Q: What does HSE06 give for monoclinic Y2UPuP4 in No. 10?
A: The calculated band gap is 0.00 eV.

Task: estimate the r2SCAN result for tetragonal CaMg4Cu2 in No. 136.
Answer: calculated band gap 0.00 eV

Task: estimate the HSE06 result for orthorhombic KMoO2(AsO4) in No. 62.
Answer: calculated band gap 4.28 eV

Q: What does HSE06 give for rhombohedral CoCmO3 in No. 167?
A: The calculated band gap is 2.67 eV.

Q: What does r2SCAN give for SrAgP3O9 in P-1?
A: The calculated band gap is 3.67 eV.

Q: What does r2SCAN+rVV10 give for rhombohedral B3N3Cl6 in No. 146?
A: The calculated band gap is 2.91 eV.

Task: estimate the GW (G0W0 from r2SCAN) result for Rb2NaRhF6 in Fm-3m.
Answer: calculated band gap 6.34 eV

Q: What does HSE06 give for rhombohedral yttrium selenate in No. 167?
A: The calculated band gap is 6.39 eV.

Task: estimate the HSE06 result for Cd5PoS4 in I-4m2.
Answer: calculated band gap 0.56 eV

Q: What does HSE06 give for monoclinic Ac4N2Te2S in No. 12?
A: The calculated band gap is 1.52 eV.

Q: What does HSE06 give for monoclinic C7H9N in No. 15?
A: The calculated band gap is 4.72 eV.

Q: What does HSE06 give for rhombohedral NaCu2SbCl6 in No. 148?
A: The calculated band gap is 3.23 eV.

Q: What does r2SCAN give for cubic Zr6Ru7Ga16 in No. 225?
A: The calculated band gap is 0.00 eV.

Task: estimate the HSE06 result for orthorhombic ZrGeF6 in No. 67.
Answer: calculated band gap 5.93 eV

Task: estimate the r2SCAN result for hexagonal lanthanum fluorosulfide in No. 187.
Answer: calculated band gap 2.02 eV
Measurements on LaSF (P4/nmm) find a band gap of 2.71 eV (powder, diffuse reflectance).

Task: estimate the HSE06 result for monoclinic K2NaInCl4 in No. 10.
Answer: calculated band gap 3.89 eV

Task: estimate the HSE06 result for monoclinic C14H16N2O2S4 in No. 14.
Answer: calculated band gap 2.76 eV

Q: What does HSE06 give for tetragonal PdGeRuO6 in No. 102?
A: The calculated band gap is 1.83 eV.

Task: estimate the r2SCAN result for orthorhombic RbLiNp2S4 in No. 63.
Answer: calculated band gap 0.43 eV

Q: What does r2SCAN give for MnFe14Al in Cmmm?
A: The calculated band gap is 0.00 eV.

Task: estimate the HSE06 result for K3USn2Te6 in C2/m (remark: HSE06's gap comes out well under the semilocal one, so its electrons may have settled in another state).
Answer: calculated band gap 0.00 eV

Task: estimate the r2SCAN+rVV10 result for rhombohedral Mg8PbBi6 in No. 148.
Answer: calculated band gap 0.66 eV

Q: What does HSE06 give for triclinic Mg2SnVO6 in No. 1?
A: The calculated band gap is 2.72 eV.

Q: What does HSE06 give for orthorhombic HfRhP in No. 62?
A: The calculated band gap is 0.00 eV.

Task: estimate the r2SCAN+U result for cubic SrCaFeSnO6 in No. 216.
Answer: calculated band gap 0.00 eV

Task: estimate the GW (G0W0 from r2SCAN) result for rhombohedral Al3O3(PO4) in No. 160.
Answer: calculated band gap 8.98 eV

Task: estimate the HSE06 result for rhombohedral Rb3Sc2Cl9 in No. 167.
Answer: calculated band gap 5.31 eV

Task: estimate the r2SCAN+rVV10 result for monoclinic C4H6CuN6Na2O4 in No. 13.
Answer: calculated band gap 1.38 eV

Q: What does HSE06 give for NaH4F5 in I41/a?
A: The calculated band gap is 9.90 eV.

Q: What does HSE06 give for orthorhombic Cs2AgF4 in No. 64?
A: The calculated band gap is 2.42 eV.
Measurements on Cs2AgF4 (phase not stated) find an optical gap of 2.2 eV (optical absorption).

Task: estimate the HSE06 result for hexagonal RbKRh2O4 in No. 187.
Answer: calculated band gap 3.19 eV

Task: estimate the HSE06 result for tetragonal NaBeAsO4 in No. 82.
Answer: calculated band gap 6.48 eV